Simulation summary

Compound; Symmetry; System; Functional; Remark; Result; experiment
AsAlNP; P2221; -; PET-OMAD-S (machine-learned potential); without LO-TO splitting; highest Γ-point phonon frequency 773 cm-1; -
titanium zirconium silicide TiZr2Si2; P4/mbm; in the TiTa2Si2 lattice; PBEsol; -; "phonon-limited basal-plane resistivity at 300 K 31.65 μΩ·cm; ρ_c (phonon-limited, 300 K) 27.68 μΩ·cm; electron-phonon coupling parameter 0.398; conduction-electron mean free path at 300 K 4.116 nm"; -
SrPbSn2O6; Imm2; -; r2SCAN; -; E_form -2.06 eV/atom; -
scandium(III) phosphate (ScPO4); Cmmm; in the ScSbO4 lattice; QSGW; -; calculated E_g^dir 2.933 eV; -
KGeSb; P3m1; -; PBEsol; -; bulk modulus B 28 GPa; -
NaTaOCl4; C2; -; HSE06+D3(BJ); -; m_e* 1.08 m_e; -
intermetallic WMo2; P-1; (010) plane strained biaxially by +1.5%; PET-MAD-S 1.6 (machine-learned potential); -; volume per atom 16.2 Å3/atom; -
magnesium copper selenide MgCu2Se2; R-3m; -; PBEsol; -; bulk modulus B 77 GPa; -
MoSi2-type Ti2Pd; -; uniaxial strain ∥ [100]: -1.5%; EAM (force field); -; softest optical mode frequency at q = 0 (negative if unstable) 181.0 cm-1; -
ordered Sc2Se1.5S0.5Te; C2; (010) plane strained biaxially by +1%; PBEsol; without LO-TO splitting; highest Γ-point phonon frequency 288 cm-1; -
barium gold silicide BaAu2Si2; I4/mmm; -; PET-MAD-S 1.6 (machine-learned potential); -; softest optical mode frequency at q = 0 (negative if unstable) 45.19 cm-1; -
lanthanum rhodium telluride La2RhTe; R-3m; -; r2SCAN; -; volume per atom 30.3 Å3/atom; -
ordered ZrTiGe0.5Si0.5; P4mm; (001) plane strained biaxially by -1%; PBEsol; -; volume per atom 17.1 Å3/atom; -
lanthanum sulfofluoride (LaSF); P-6m2; -; r2SCAN+D3(BJ); -; calculated electronic band gap 2.02 eV; LaSF (P4/nmm): band gap 2.71 eV (powder, diffuse reflectance)
intermetallic CaTiPt2Ga; I-4m2; -; PBEsol; without LO-TO splitting; highest Γ-point phonon frequency 260 cm-1; -
LiHF; C2/m; -; PBEsol; -; static dielectric constant ε_0 4.7; -
ordered Hf0.5Ti0.5S0.25Se1.75; P3m1; -; rVV10; -; softest optical mode frequency at q = 0 (negative if unstable) 16.62 cm-1; -
PbSbO2Br; I4mm; -; HSE06; -; calculated electronic band gap 2.24 eV; PbSbO2Br (alloy, I4/mmm): band gap 2.67 eV (UV/Vis diffuse reflectance)
ZnPb3Te4; R3m; -; optPBE-vdW; -; calculated E_g^dir 1.107 eV; -
AuCuIn2Te4; I-42m; -; HSE06; -; "calculated E_g^dir 0.442 eV; hole conductivity effective mass (directional harmonic mean) 0.111 m_e"; -
ordered InP0.5Sb0.5; C2/m; -; PET-OMat-S (machine-learned potential); -; bulk modulus B 50 GPa; -
strontium orthogermanate (Sr2GeO4); I4/mmm; (001) in-plane biaxial strain of +2%, no out-of-plane cell relaxation; HSE06; -; calculated electronic band gap 4.26 eV; -
Na6OS2; P-3m1; -; PBEsol; -; E_form -1.07 eV/atom; -
aluminum platinum sulfide AlPtS2; R-3m; -; OFR2; -; volume per atom 17.6 Å3/atom; -
GaAl2As2Sb; I-4m2; -; PET-OMat-S (machine-learned potential); -; volume per atom 25.8 Å3/atom; -
ordered In0.8Al0.2As; Imm2; -; r2SCAN; -; m_e* 0.04 m_e; -
ordered Sn0.5Ge0.5; P63mc; uniaxial strain ∥ [0001]: +1%; HSEsol; -; N(E) within ~0.2 eV of E_F 0.008 states/eV per atom; -
intermetallic Zn2Al; I4/mmm; -; PBEsol; without LO-TO splitting; highest Γ-point phonon frequency 329 cm-1; -
TiSi3C4; R3m; -; PBEsol; -; m_e* 0.88 m_e; -
intermetallic TaCuNi; P63/mmc; -; LAK; -; N(E) within ~0.2 eV of E_F 0.655 states/eV per atom; -
Li2AgPSe4; I-42m; -; PBEsol; -; m_e* 0.41 m_e; -
titanium indium carbide Ti3InC; Cmmm; in the Ti3InN lattice; r2SCAN; -; intrinsic resistivity at 300 K 48.0 μΩ·cm; -